Simulation summary

A neutral Ru-on-Mo antisite in trigonal MoRuP (P31m) (27 atoms per supercell) was studied in DFT-PBE, where its average outward relaxation of the first-neighbor shell around the defect equals 0.002 Å and its largest atomic shift in the host crystal equals 0.038 Å. Mg2Si (Fm-3m) was studied in WC, where its atomic volume equals 21 Å^3/atom. When it is measured, the volume is 21.34 Å³/atom (diffraction). Within DFT (LDA), the (11-20) face of rhombohedral ordered AlP$_{0.75}$As$_{0.25}$ (R3m) (film 7.8 angstroms in thickness) (remark: doubtful: it includes the strain energy of another functional's geometry) is found to have a surface energy σ of 1.0 J/m2. Within MACE-MPA-0+D3(BJ) (machine-learned potential), monoclinic Ga$_5$AlSbAs$_5$ (P2) is found to have an atomic volume of 24 Å^3/atom. A neutral In-on-P antisite (site 3 of 3) in monoclinic In$_3$P$_2$Sb (P2) (pure-element reservoirs, 24-atom supercell) was studied in DFT-PBE, where its ΔE$_f$ equals 1.5 eV. Within MACE-MPA-0 (machine-learned potential), rhombohedral Pt$_3$PdSb$_8$ (R-3) is found to have a bulk modulus B of 89 GPa. Within PW91, the (11-20) surface of CuPt-ordered Ga2PAs (R3m) (7.8 Å film) is found to have a conduction band minimum below the vacuum level of 4.0 eV. Hg replacing Cu in chalcopyrite CuGaS$_2$ (site fraction 1/8) was studied in PET-OMAD-S (machine-learned potential), where its ΔE$_{sub}$ equals 1.3 eV. Within Tersoff (force field), tetragonal ordered Si$_{0.75}$Ge$_{0.25}$ (P-4m2) is found to have an elastic-constant Debye temperature T$_D$ of 499.8 K. Within vdW-DF-C09, the (001) surface of SrZnO2 (Pnma) (16.9 Å film) is found to have an E$_{vac}$ − E$_{VBM}$ of 5.0 eV. C replacing N in orthorhombic Al$_2$GaBNP$_3$ (Amm2) (site fraction 1/4) was studied in MACE-MPA-0 (machine-learned potential), where its ΔE$_{sub}$ equals 2.0 eV. cubic Ag (Fm-3m) was studied in revPBE, where its calculated band-gap energy equals 0.0 eV. When it is measured, the band gap is 0 eV (a metal, no gap). The (11-20) face of 2H-LiNbS$_2$ (P6$_3$/mmc) (film 6.7 angstroms in thickness) was studied in DFT-PBE, where its conduction band minimum below the vacuum level equals 3.9 eV. Within HSE03, a sheet of PtS2 (P-3m1) (1 layer) is found to have a conduction band minimum below the vacuum level of 4.4 eV. The (11-20) surface of Fe2TeSe (R-3m) (3.6 Å film) was studied in DFT-PBEsol (remark: doubtful), where its work function φ equals 4.4 eV. Within r2SCAN+SOC, a neutral missing Ta atom (next to 4 Mo, 8 Ta and 2 W) in orthorhombic Ta$_3$WMo$_2$ (Amm2) (24 atoms per supercell) is found to have an electronic density of states near the Fermi level (within about 0.4 eV) of 0.748 states/eV per atom. Within DFT-PBE, the (11-20) surface of Al2PAs (R3m) (4.0 Å film) is found to have an E$_{vac}$ − E$_{VBM}$ of 5.8 eV. Within DFT-PBE, the (110) surface of RuNiAl2 (P4/mmm) (10.5 Å film) is found to have an electronic density of states near the Fermi level (within about 0.2 eV) of 0.516 states/eV per atom. Within DFT-PBE, a neutral missing C atom in Nb$_2$GaC MAX phase (P6$_3$/mmc) (32 atoms per supercell) is found to have an electronic density of states near the Fermi level (within about 0.4 eV) of 0.485 states/eV per atom. Within DFT-PBEsol, the (100) surface of AlPb (C2/m) (21.1 Å film) is found to have an avg. NN distance r$_{NN}$ of 2.967 Å, a distance between the top and bottom atomic planes of the slab of 18.77 Å and a minimum interatomic distance of 2.774 Å. The (010) surface of SnSiO4 (Cmmm) (9.7 Å film) was studied in LAK, where its conduction band minimum below the vacuum level equals 5.1 eV. The (100) face of orthorhombic HfW (Cmmm) (film 6.7 angstroms in thickness) was studied in DFT-PBEsol, where its electronic density of states near the Fermi level (within about 0.2 eV) equals 1.474 states/eV per atom. Within HSE06@PBE, the (010) surface of LiGaO2 (Pna21) (9.6 Å film) is found to have a conduction band minimum below the vacuum level of 3.3 eV. A neutral S-on-Mo antisite in orthorhombic ZrMoS$_4$ (Pmma) (pure-element reservoirs, 24-atom supercell) was studied in PBE+D3(BJ), where its ΔE$_f$ equals 3.6 eV.